First-principles data

chalcopyrite CdSnAs2 was studied in MS2, where its volume per atom equals 28.3 Å^3/atom.

GaAs was studied in vdW-DF-cx, where its volume per atom equals 22.8 Å^3/atom. When it is measured, the volume is 22.59 Å³/atom (diffraction).

B31 NiSi was studied in revPBE, where its volume per atom equals 12.4 Å^3/atom. Measurements on it find a volume of 12.10 Å³/atom (diffraction).

Within BEEF-vdW, CsTa3O6(SeO3)2 (space group P-3m1) is found to have a volume per atom of 16.6 Å^3/atom. Experiment gives CsTa3O6(SeO3)2 (P-3m1) a volume of 15.47 Å³/atom (293 K, diffraction).

Within DFT-PBE, K3Cu3Th2S7 (space group Cmcm) is found to have a volume per atom of 24.2 Å^3/atom. In the lab, K3Cu3Th2S7 (Pbcn) shows a volume of 23.32 Å³/atom (273 K, diffraction).

Within DFT (r2SCAN), BaSnS2 (space group P21/c) is found to have a volume per atom of 29.7 Å^3/atom. In experiments on it, the volume is 28.57 Å³/atom (diffraction).

pyrochlore Cd2Re2O7 was studied in r2SCAN+D3, where its volume per atom equals 12.1 Å^3/atom. In experiments on it, the volume is 12.13 Å³/atom (diffraction).

phase II CsNO3 was studied in r2SCANh, where its volume per atom equals 17.5 Å^3/atom. Experiment gives it a volume of 18.00 Å³/atom (diffraction).

Na2WO4 (space group Fd-3m) was studied in revPBE+D3, where its volume per atom equals 13.7 Å^3/atom. As measured, Na2WO4 (Fd-3m) has a volume of 13.59 Å³/atom (298 K, diffraction).

Within r2SCAN+rVV10, Tl4Nb2S11 (space group P-1) is found to have a volume per atom of 25.4 Å^3/atom. As measured, it has a volume of 25.44 Å³/atom (diffraction).

ZnO was studied in RPBE, where its volume per atom equals 12.8 Å^3/atom. Measurements on ZnO (P63mc) find a volume of 11.80 Å³/atom (diffraction).

Within r2SCAN+D3, Pb2VO2(SeO3)2Cl (space group P21) is found to have a volume per atom of 15.5 Å^3/atom. As measured, it has a volume of 15.75 Å³/atom (293 K, diffraction).

Within PBE+D3, Al2Mo3O12 (space group P21/c) (remark: D3 may have made this false) is found to have a volume per atom of 14.9 Å^3/atom.

Within PBE0, Pb3(B3O7)(NO3) (space group Pnma) is found to have a volume per atom of 14.0 Å^3/atom. Experimentally, it has a volume of 13.46 Å³/atom (293 K, diffraction).

Within B3LYP, hexagonal ReB2 is found to have a volume per atom of 9.2 Å^3/atom. Experiment gives it a volume of 9.08 Å³/atom (diffraction).

Within DFT-PBEsol, C15 YAl2 is found to have a volume per atom of 19.9 Å^3/atom.

Within PET-OMat (a learned potential that was trained on PBE), at its own relaxed structure and not DFT's, hexagonal VSi2 is found to have a volume per atom of 12.8 Å^3/atom. In experiments on VSi2 (P6422), the volume is 12.82 Å³/atom (diffraction).

Within revPBE+D3, Na2SiO3 (space group Cmc21) is found to have a volume per atom of 12.8 Å^3/atom. In the lab, it shows a volume of 12.58 Å³/atom (diffraction).

Fe2As (space group P4/nmm) was studied in DFT (LDA), where its volume per atom equals 11.7 Å^3/atom. In experiments on it, the volume is 13.10 Å³/atom (diffraction).

cubic Laves phase HfCo2 was studied in DFT-PBEsol, where its volume per atom equals 12.9 Å^3/atom. In the lab, it shows a volume of 13.68 Å³/atom (diffraction).

hauerite (MnS2) (space group Pa-3) was studied in r2SCAN0, where its volume per atom equals 19.0 Å^3/atom. In the lab, MnS2 (Pa-3) shows a volume of 18.76 Å³/atom (diffraction).

Within B3LYP, 1T-PdTe2 is found to have a volume per atom of 27.9 Å^3/atom. As measured, PdTe2 (P-3m1) has a volume of 23.90 Å³/atom (113 K, diffraction).

ErSi (space group Cmcm) was studied in DFT-PBEsol, where its volume per atom equals 20.3 Å^3/atom. Experimentally, it has a volume of 20.49 Å³/atom (diffraction).

beta-K2SO4-type Tl2SeO4 was studied in revPBE+D3 (remark: D3 may have made this false), where its volume per atom equals 21.0 Å^3/atom. In the lab, it shows a volume of 18.91 Å³/atom (diffraction).

orthorhombic Ba2SiO4 was studied in vdW-DF2, where its volume per atom equals 17.1 Å^3/atom. Measurements on it find a volume of 15.84 Å³/atom (diffraction).

Within r2SCAN+rVV10, CoCr2O4 spinel is found to have a volume per atom of 10.2 Å^3/atom. When it is measured, the volume is 10.34 Å³/atom (diffraction).

Pd2In3 (space group P-3m1) was studied in PBE+D3, where its volume per atom equals 19.9 Å^3/atom.

B1 SrS was studied in BLYP, where its volume per atom equals 29.0 Å^3/atom. Experimentally, it has a volume of 27.27 Å³/atom (diffraction).

BaHgSe2 (space group Pmc21) was studied in vdW-DF2, where its volume per atom equals 35.0 Å^3/atom. As measured, it has a volume of 30.76 Å³/atom (153 K, diffraction).

Ca2AlTaO6 (space group P21/c) was studied in BLYP, where its volume per atom equals 11.6 Å^3/atom.

orthorhombic CrB was studied in DFT-PBEsol, where its volume per atom equals 8.1 Å^3/atom. Experiment gives it a volume of 8.55 Å³/atom (diffraction).

Within PET-OMat (a learned potential that was trained on PBE), at its own relaxed structure and not DFT's, B2 ScRu is found to have a volume per atom of 16.6 Å^3/atom. In the lab, ScRu (Pm-3m) shows a volume of 16.43 Å³/atom (diffraction).